Calculated properties

Cd4Se3Te (space group P3m1) / SevenNet-l3i5 (machine-learned potential) / shear modulus (Hill average): 12.32 GPa / Young's modulus (Hill average): 33.53 GPa / elastic constant C11: 56.94 GPa / elastic constant C12: 34.87 GPa / elastic constant C13: 27.89 GPa / elastic constant C33: 66.72 GPa
intermetallic ScAl2 (space group Fd-3m), at the lattice parameters of ScCo2 / PET-OMat-S (machine-learned potential) / longitudinal speed of sound in a polycrystal: 10.59 km/s / transverse speed of sound in a polycrystal: 6.179 km/s / elastic Debye temperature: 854.5 K
TaNbVN3 (space group P3m1), +3.6% biaxial strain in the (0001) plane, other dimensions held / SevenNet-0 (machine-learned potential) / energy relative to the unstrained cell: 60.38 meV/atom / mean in-plane stress, positive in tension: 23.24 GPa
GeSi2O6 (space group C222), -0.8% uniaxial strain parallel to [100] / MACE-MPA-0 (machine-learned potential) / energy relative to the unstrained cell: 0.374 meV/atom / uniaxial stress, positive in tension: -1.002 GPa
intermetallic Cu6Zn (space group R-3m), (0001)-plane biaxial strain: -1.5% / GGA-PBE / density of states within about 0.2 eV of the Fermi level: 0.280 states/eV per atom
tungsten tin selenide (WSnSe4) (space group Pmn21), under an applied pressure of 4 GPa / GGA-PBEsol / density of states within about 0.4 eV of the Fermi level: 0.429 states/eV per atom
hafnium oxide (HfO2) (space group Pca21), +3% uniaxial strain parallel to [100] / GGA-PBE / longest distance from Hf to its first shell of neighbours: 2.387 Å / mean transverse strain: -0.468 %
Ge2BiSbTe5 (space group R3m) / LDA / energy of formation: -0.10 eV per atom
scandium indium nitride (ScInN2) (space group C2/m) / GGA-PBEsol / volume: 11.9 Å³ per atom
lanthanum lutetium aluminum oxide (LaLuAl2O6) (space group I-42m), (001)-plane biaxial strain: -1.5% / GGA-PBE / hole mass (harmonic mean over directions): 0.956 m_e / energy relative to the unstrained cell: 5.023 meV/atom / mean in-plane stress, positive in tension: -4.952 GPa
hafnium platinum sulfide (HfPtS4) (space group P2/m), (100)-plane biaxial strain: +1.5% / optB88-vdW / lowest optical phonon at the zone centre (negative if imaginary): -65.41 cm⁻¹
NbWSe4 (space group P-6m2) / GGA-PBEsol / density of states within about 0.2 eV of the Fermi level: 0.464 states/eV per atom
rocksalt manganese telluride, at the lattice parameters of CrTe / GGA-PBE / net moment: 2.23 μB per atom
Pr2CN2O2 (space group P-3m1), +1.5% uniaxial strain parallel to [11-20] / r²SCAN / computed band gap: 0.82 eV
Al8C3Sn3 (space group C2/m) / PET-OMat-S (machine-learned potential) / shear modulus (Hill average): 22.94 GPa / Young's modulus (Hill average): 62.08 GPa / Poisson's ratio (Hill average): 0.353 / longitudinal speed of sound in a polycrystal: 5.020 km/s / transverse speed of sound in a polycrystal: 2.391 km/s / elastic Debye temperature: 305.7 K
Hf2ZrTiO8 (space group I-42m), -0.8% uniaxial strain along [100] / GGA-PBE (remark: doubtful) / mean electron mass: 2.80 electron masses
diamond cubic silicon (space group Fd-3m) / GGA-PBE / volume: 20.5 Å³ per atom [measured: volume = 20.02 Å³/atom (298 K, diffraction)]
cadmium mercury zinc sulfide (Cd3HgZn2S6) (space group P3m1) / PET-MAD-S 1.6 (machine-learned potential) / energy of formation: -0.76 eV per atom
WSiC2 (space group P3m1) / PET-OMat-S (machine-learned potential) / shear modulus (Hill average): 71.86 GPa / Young's modulus (Hill average): 194.4 GPa / elastic constant C11: 336.0 GPa / elastic constant C12: 141.7 GPa / elastic constant C13: 143.3 GPa / elastic constant C33: 470.8 GPa
Zr2N2ClBr, nanosheet / HSE06@PBE / computed band gap: 3.01 eV
molybdenum vanadium sulfide (MoVS4) (space group P-6m2) / GGA-PBE / net moment: 0.12 μB per atom
CrSi (space group P213), +1.5% uniaxial strain along [111] / CHGNet 0.3.0 (machine-learned potential) / energy relative to the unstrained cell: 0.613 meV/atom / uniaxial stress, positive in tension: 1.085 GPa
orthorhombic tridymite (silica) (space group C2221), -0.75% uniaxial strain parallel to [100] / non-SCC DFTB (tight binding) / energy relative to the unstrained cell: 0.110 meV/atom / uniaxial stress, positive in tension: -0.339 GPa
intermetallic PtAgCu (space group Imm2), under an applied pressure of 3 GPa / GGA-PBEsol / lattice constant a: 2.744 Å / lattice constant b: 3.690 Å / lattice constant c: 8.402 Å / density: 14.31 g/cm³ / mean distance to the nearest neighbour: 2.656 Å / mean distance from the Pt site to its 12 nearest neighbours: 2.719 Å